Computed values

- diamond-cubic germanium(111) surface (space group Fd-3m, no. 227), H-passivated thin film, t = 9.8 Å: DFT-PBEsol electron affinity (EA) 4.02 eV
- BaSrTe2O6 (space group Pm, no. 6): DFT-PBEsol formation energy per atom -2.02 eV per atom
- GaSb, (10-10) film, about 11 Å thick, with As for the outermost Sb: HSE06@PBE calculated bandgap energy 1.11 eV
- LaSiGeTaO8 (space group I-4m2, no. 119): SevenNet-l3i5 (machine-learned potential) formation energy per atom -2.55 eV per atom
- PdAu(11-20) surface (space group R-3m, no. 166), 8.6 Å thin film: PET-MAD-S 1.6 (machine-learned potential) surface energy γ 1.45 J m-2
- PbHfO3 (space group P4mm): PBEsol0 calculated bandgap energy 3.92 eV; vs experiment: PbHfO3 (perovskite, Pbam): band gap = 3.4 eV (optical measurement)
- YAg2 (space group I4/mmm), (100) surface, 5.4 Å film: DFT-PBE work function φ 3.58 eV
- B1 strontium selenide(110) surface, 15.4 Å thin film: HSE06@PBE calculated direct gap Eg,dir 2.753 eV; vs experiment: bulk SrSe (NaCl structure, Fm-3m): smallest direct gap = 4.47 eV (2 K, at X)